Simulation summary

Task: estimate the MVS result for TiTaNbRh (F-43m) (remark: doubtful).
Answer: average Fermi velocity 2.981 10⁵ m/s

Task: estimate the r2SCAN result for Zr4TiGa (P4/mmm).
Answer: density 6.399 g/cc, avg. NN distance r_NN 2.988 Å, a 3.126 Å, c lattice constant 12.81 Å and average nearest-neighbor distance at the 12-coordinate Ga site 3.002 Å

Q: What does rVV10 give for TiPt2Se4Te2 (P-3m1) (-1% strain applied along the [11-20] axis)?
A: The DOS near E_F (about ±0.2 eV) is 0.406 states/eV per atom, the spin polarisation near the Fermi level is 47.46 %, the largest atomic spin magnetic moment is 0.291 μ_B, the strain energy per atom is 0.657 meV atom⁻¹ and the σ (uniaxial, tension positive) is -0.903 GPa.

Task: estimate the PBEsol result for PdNiIn3 (P3m1).
Answer: formation energy -0.3 eV/atom

Q: What does PBEsol give for Pb2MgSnSe4 (P2/m) (remark: without LO-TO splitting)?
A: The maximum zone-center phonon frequency (no LO-TO splitting) is 183 cm-1.

In experiments on BaSe (Fm-3m), the band gap is 3.7 eV.
Task: estimate the DD-RSH-CAM result for BaSe (P63/mmc).
Answer: calculated band gap 3.0 eV

Task: estimate the PET-OMat-S (machine-learned potential) result for LaScIn2N4 (Cmmm).
Answer: formation energy -0.6 eV/atom

As measured, unstrained InSe (P-6m2) has a highest zone-centre phonon of 226 cm⁻¹ (Raman scattering).
Task: estimate the rVV10 result for ε-InSe (+1.5% strain applied along the [11-20] axis) (remark: without LO-TO splitting).
Answer: maximum zone-center phonon frequency (no LO-TO splitting) 209 cm-1

Task: estimate the MACE-MPA-0+D3(BJ) (machine-learned potential) result for CsRbGeBr4 (I4mm) ((110) in-plane biaxial strain of -1%).
Answer: volume per atom 38 A^3/atom

Task: estimate the PET-OMat-S (machine-learned potential) result for Ca10MgCd (I4/mmm).
Answer: bulk modulus B_0 19 GPa

Q: What does PET-OMat-S (machine-learned potential) give for Hf3PdAg2 (P4/mmm) (remark: doubtful: it relaxed to a cell whose proportions differ from the given one's by over 8%)?
A: The elastic modulus C44 is 44.71 GPa, the Poisson's ratio (Hill) is 0.410, the longitudinal sound velocity v_l (polycrystalline) is 3.564 km s⁻¹, the transverse acoustic velocity v_T in polycrystalline form is 1.391 km s⁻¹ and the Debye temperature from elastic constants is 174.9 K.

Task: estimate the optB88-vdW result for Cd2Zn3S3Se2 (Imm2).
Answer: average electron effective mass 0.10 m_0

Q: What does SevenNet-0 (machine-learned potential) give for V5Fe (Cmmm)?
A: The lowest zone-center optical phonon frequency (negative if imaginary) is 82.76 cm-1.

Task: estimate the DD-RSH-CAM result for ScInS3 (P21/m) (-0.75% strain applied along the [010] axis).
Answer: calculated band gap 3.4 eV

Q: What does LDA give for NiFe2ZnN (P4/mmm)?
A: The DOS near E_F (about ±0.2 eV) is 0.673 states/eV per atom, the spin polarisation near the Fermi level is -22.09 % and the largest atomic spin magnetic moment is 1.989 μ_B.

Q: What does HSE06 give for Li2H4O2BrI (Pmm2) (+0.5% uniaxial strain along [001])?
A: The calculated min. direct gap is 4.908 eV.

Task: estimate the PBEsol result for Rb3NbSe4 (I-43m).
Answer: volume per atom 35 A^3/atom

Task: estimate the TASK result for Sr2SeTe (R-3m).
Answer: calculated min. direct gap 3.748 eV

Q: What does HSE06 give for TiAgGa2 (P4/mmm)?
A: The elastic modulus C13 is 82.44 GPa, the elastic modulus C33 is 178.2 GPa, the elastic modulus C44 is 57.64 GPa, the Poisson's ratio (Hill) is 0.297, the longitudinal sound velocity v_l (polycrystalline) is 4.934 km s⁻¹ and the transverse acoustic velocity v_T in polycrystalline form is 2.652 km s⁻¹.

Q: What does WC give for Zr3Ru (Immm)?
A: The DOS near E_F (about ±0.2 eV) is 1.021 states/eV per atom and the average Fermi velocity is 3.229 10⁵ m/s.

Q: What does WC give for YFe2Ga2C (P4/mmm) ((001) biaxial strain, ε_∥ = +3%, ε_⊥ = 0)?
A: The DOS near E_F (about ±0.2 eV) is 0.791 states/eV per atom.

Q: What does PBEsol give for Ga3Al2N4P (Cm) ((010) in-plane biaxial strain of -2%)?
A: The calculated min. direct gap is 0.901 eV.

Q: What does HSE06 give for YGaH6 (R-3m) ((0001) in-plane biaxial strain of +2%)?
A: The DOS near E_F (about ±0.2 eV) is 0.042 states/eV per atom, the strain energy per atom is 3.612 meV atom⁻¹ and the mean in-plane stress σ_∥ (positive = tensile) is 3.323 GPa.

Q: What does r2SCAN give for HfTiGeSi3 (C2)?
A: The formation energy is -0.4 eV/atom.